Calculated properties

Compound & Space group & System & Functional & Remark & Result & measured \\
\hline
inverse spinel cobalt gallate & Imma & at the r2SCAN+U geometry & HSE & - & theoretical least direct gap 2.62 eV & - \\
B1 lithium chloride & - & - & PBE0 & - & lattice constant a 5.113 Å & a = 5.14 Å (NaCl structure, 298 K) \\
C15 Pt2Tm & - & - & vdW-DF3-opt2 & 4f moments left out & magnetic moment 0.00 μB per atom & - \\
tetragonal tungsten disilicide & I4/mmm & - & r2SCAN+D3 & - & volume 13.2 Å³ per atom & volume = 13.48 Å³/atom (diffraction) \\
wolframite-type magnesium tungsten oxide & P2/c & - & HSE & - & elastic constant C33 297 GPa; elastic constant C44 75.5 GPa; elastic constant C66 39.2 GPa & - \\
hexagonal chromium monohydride & - & - & r2SCANh & - & formation energy 0.02 eV per atom & formation enthalpy = -6 kJ/mol (298 to 423 K) \\
hafnium indium carbide MAX phase & - & - & HSEsol & - & Debye temperature 391 K & Debye temperature = 330 K (211 MAX phase, calorimetric) \\
cubic iron(II) disulfide & - & - & r2SCAN+D3 & - & spin moment of Fe 0.00 μB & - \\
B1 yttrium mononitride & - & r2SCAN-optimized structure & r2SCAN with independent particles and HSE06's gap, where absorption reaches 1 per μm & by direct transitions alone, 0.46 eV above the indirect gap & theoretical optical gap 1.56 eV & band gap = 1.5 eV \\
orthorhombic ZnCs2Ge3Te8 & P212121 & based on the r²SCAN-rVV10 crystal structure & HSE & - & theoretical band gap 1.17 eV & band gap = 1.07 eV (orthorhombic) \\
szomolnokite (FeSO4·H2O) & C2/c & - & DFT-LDA & - & bulk modulus 66 GPa & bulk modulus = 45 GPa (high-pressure diffraction) \\
cubic Laves phase V2Hf & - & - & r2SCANh & - & volume 17.2 Å³ per atom & volume = 16.54 Å³/atom (diffraction) \\
ScCl3 & R-3 & - & vdW-DF-cx & - & formation energy -2.31 eV per atom & formation enthalpy = -925.1 kJ/mol (298 K) \\
K2S & Fm-3m & - & vdW-DF-cx & - & formation energy -1.13 eV per atom & formation enthalpy = -367.8 kJ/mol (298 K) \\
3R-zirconium dichloride & R3m & - & vdW-DF3-opt2 & - & volume 21.1 Å³ per atom & volume = 21.33 Å³/atom (diffraction) \\
Laves phase Bi2Cs & Fd-3m & - & revPBE+D3 & - & formation energy -0.28 eV per atom & - \\
chalcopyrite copper gallium disulfide & - & - & LAK & - & isotropic shear modulus 41.1 GPa; isotropic Young's modulus 105 GPa; isotropic Poisson's ratio 0.281; elastic constant C11 116 GPa; elastic constant C12 60.3 GPa; elastic constant C13 63.8 GPa & - \\
rock-salt EuS & Fm-3m & - & GGA-PBEsol & - & bulk modulus 60 GPa & bulk modulus = 60 GPa \\
cubic potassium hexaboride (KB6) & Pm-3m & - & MS2 & - & formation energy -0.04 eV per atom & - \\
spinel Ti2LiO4 & Fd-3m & - & r2SCAN+D4 & the same as without the splitting, since it is a metal in r²SCAN+D4 & highest phonon at Γ with LO-TO splitting 642 cm⁻¹ & - \\
triclinic FeGeO6H6 & P1 & - & vdW-DF2 & - & formation energy -1.16 eV per atom & - \\
tetragonal LTB (Li2B4O7) & I41cd & - & optB88-vdW & - & bulk modulus 42 GPa & - \\
AgBiP2Se6 & R-3 & - & r2SCAN0 & - & theoretical band gap 3.10 eV & band gap = 1.4 eV (powder, 295 K, diffuse reflectance) \\
tetragonal Cu2SrO2 & I41/amd & - & vdW-DF2 & - & lattice constant a 5.697 Å; lattice constant c 9.979 Å & a = 5.48 Å (single crystal, X-ray diffraction) \\
tetragonal ZnNd2BaO5 & I4/mcm & r2SCAN-D4 optimized structure & r²SCAN & of the electrons alone, at long wavelengths & refractive index 2.11; birefringence 0.0216 & - \\
Y2C electride & R-3m & - & B3LYP & - & theoretical band gap 0.40 eV & band gap = 0 eV (metallic, no gap) \\
rhombohedral Co3Lu & R-3m & - & DFT-LDA & - & spin moment of Lu 0.05 μB; spin moment of Co 0.75 μB & - \\
monoclinic sodium trititanate (Na2Ti3O7) & P21/m & - & revPBE & the highest of several in any direction & LO phonon at Γ 895 cm⁻¹ & - \\
Fe2SiO4 & Pnma & - & r2SCAN0 & - & lattice constant a 10.411 Å; lattice constant b 6.057 Å; lattice constant c 4.801 Å & a = 4.821, b = 10.479, c = 6.091 Å (olivine, 300 K, Pbnm setting, neutron powder diffraction, on the paper's own axes) \\
heazlewoodite (trinickel disulfide) & - & - & revPBE+D3 & D3 may have made this false & lattice constant a 5.637 Å; lattice constant c 6.996 Å & a = 5.748, c = 7.124 Å (X-ray powder diffraction with internal standard) \\
Fe2P-type Pd2Ge & - & - & HSE06+D3 & - & formation energy -0.75 eV per atom & - \\
tetragonal SnVRh2 & I4/mmm & - & GGA-PBEsol & - & spin moment of V 1.02 μB & - \\